Simulation summary

ordered Ge0.5Si0.5C [P-6m2] (+1% uniaxial strain along [0001]) was studied in PBEsol+D3(BJ)-ATM (remark: without LO-TO splitting), where its ω_max(Γ) equals 937 cm-1.

Within PET-OMat-S (machine-learned potential), CoCu2 [Fm-3m] (remark: without LO-TO splitting) is found to have an ω_max(Γ) of 250 cm-1.

An atomically thin sheet of CoTe2 was studied in PBEsol (remark: without LO-TO splitting), where its ω_max(Γ) equals 209 cm-1.

Within EAM (force field), AgAuAl [R3m] (remark: doubtful: it relaxed to a cell whose proportions differ from the given one's by over 8%; without LO-TO splitting) is found to have an ω_max(Γ) of 225 cm-1.

Within PET-MAD-S 1.6 (machine-learned potential), rock-salt AgF [Fm-3m] (+1.2% uniaxial strain along [001]) (remark: without LO-TO splitting) is found to have an ω_max(Γ) of 208 cm-1. As measured, unstrained AgF (Fm-3m) has a zone-centre TO phonon of 176 cm⁻¹ (low temperature).

Within vdW-DF-C09, AgAsCl4 [P-1] (remark: without LO-TO splitting) is found to have an ω_max(Γ) of 264 cm-1.

Within r²SCAN, KF [Fm-3m] (+2.4% biaxial strain in the (001) plane, other dimensions held) (remark: without LO-TO splitting) is found to have an ω_max(Γ) of 200 cm-1. In experiments on unstrained KF (Fm-3m), the highest zone-centre phonon is 185.8 cm⁻¹.

Within PET-MAD-S 1.6 (machine-learned potential), LaYOsMg [F-43m] (remark: without LO-TO splitting) is found to have an ω_max(Γ) of 252 cm-1.

Within LDA, ordered In0.5Ga0.5N [P3m1] (+2.4% shear strain between [0001] and [1-100]) (remark: without LO-TO splitting) is found to have an ω_max(Γ) of 668 cm-1.

Na3Au [Fm-3m] was studied in WC (remark: without LO-TO splitting), where its ω_max(Γ) equals 166 cm-1.

ordered Sn0.125Si0.875 [P-43m] (+1% biaxial strain in the (001) plane, other dimensions held) was studied in GFN1-xTB (tight binding) (remark: without LO-TO splitting), where its ω_max(Γ) equals 426 cm-1.

Within Stillinger-Weber (force field), ordered Hg0.5Zn0.5S [Cm] (remark: without LO-TO splitting) is found to have an ω_max(Γ) of 449 cm-1.

TiO2-II (-1% uniaxial strain along [001]) was studied in GFN1-xTB (tight binding) (remark: without LO-TO splitting), where its ω_max(Γ) equals 708 cm-1. In the lab, unstrained TiO2 (rutile, P42/mnm) shows a highest zone-centre phonon of 826 cm⁻¹ (Raman-active B2g mode).

Within MEAM (force field), wurtzite SiC (-1% biaxial strain in the (11-20) plane) (remark: without LO-TO splitting) is found to have an ω_max(Γ) of 1269 cm-1. In the lab, unstrained SiC (3C (zinc blende), F-43m) shows a highest zone-centre phonon of 797.5 cm⁻¹ (292 K, FTIR reflectance).

ordered Mg0.5Hg0.5O [Amm2] was studied in MACE-MPA-0 (machine-learned potential) (remark: without LO-TO splitting), where its ω_max(Γ) equals 487 cm-1.

SnBiSbTe4 [R3m] was studied in LDA (remark: without LO-TO splitting), where its ω_max(Γ) equals 160 cm-1.

Within PBEsol, pyrochlore La2Ti2O7 [Fd-3m] (remark: without LO-TO splitting) is found to have an ω_max(Γ) of 710 cm-1.

Within PBE, ordered AlP0.5As0.5 [P-4m2] (-2.4% biaxial strain in the (001) plane) (remark: without LO-TO splitting) is found to have an ω_max(Γ) of 415 cm-1.

InCuSc2O4 [P-6m2] was studied in PBE (remark: without LO-TO splitting), where its ω_max(Γ) equals 683 cm-1.

zincblende CuBr (+2% uniaxial strain along [111], other dimensions held) was studied in PBEsol (remark: without LO-TO splitting), where its ω_max(Γ) equals 140 cm-1. When unstrained CuBr (F-43m) is measured, the highest zone-centre phonon is 135 cm⁻¹ (77 K, inelastic neutron scattering).

Ru3Co2Ni [P4/mmm] was studied in PBE (remark: without LO-TO splitting), where its ω_max(Γ) equals 221 cm-1.

TiSiN2O [Cc] (+1% uniaxial strain along [001]) was studied in PBEsol (remark: without LO-TO splitting), where its ω_max(Γ) equals 947 cm-1.

Within MACE-MPA-0 (machine-learned potential), α-NiS [P63/mmc] (remark: without LO-TO splitting) is found to have an ω_max(Γ) of 264 cm-1. As measured, NiS (R3m) has a highest zone-centre phonon of 370 cm⁻¹ (Raman).

ordered Ga0.2Al0.8P0.8As0.2 [R3m] (at 6 GPa) was studied in r²SCAN (remark: without LO-TO splitting), where its ω_max(Γ) equals 508 cm-1.

α-quartz SiO2 was studied in PBE (remark: without LO-TO splitting), where its ω_max(Γ) equals 1137 cm-1. Measurements on it find a highest zone-centre phonon of 1157 cm⁻¹ (1.5 K, infrared reflectivity fit).

Ti2CdN2 [P4mm] was studied in PET-OMAD-S (machine-learned potential) (remark: without LO-TO splitting), where its ω_max(Γ) equals 646 cm-1.

A sheet of HfZrO4 (+1% uniaxial strain in its plane, at right angles to a shortest lattice vector) was studied in PET-MAD-S 1.6 (machine-learned potential) (remark: without LO-TO splitting), where its ω_max(Γ) equals 650 cm-1.

Within PET-OMat-S (machine-learned potential), ordered In0.5Ga0.5As0.5Sb0.5 [R3m] (remark: without LO-TO splitting) is found to have an ω_max(Γ) of 229 cm-1.

Within PBEsol, orthorhombic W2C (-0.8% uniaxial strain along [001]) (remark: without LO-TO splitting) is found to have an ω_max(Γ) of 760 cm-1.

Within PBE, PtSi [F-43m] (at 12 GPa) (remark: without LO-TO splitting) is found to have an ω_max(Γ) of 405 cm-1.

Within PET-MAD-S 1.6 (machine-learned potential), ordered MgS0.6Se0.4 [R3m] (remark: without LO-TO splitting) is found to have an ω_max(Γ) of 400 cm-1.

rocksalt ZrC (+4.5% uniaxial strain along [001], other dimensions held) was studied in PBE (remark: without LO-TO splitting), where its ω_max(Γ) equals 414 cm-1. Experimentally, unstrained ZrC (Fm-3m) has a zone-centre TO phonon of 13 THz (zone-centre optical mode, TO and LO not distinguished).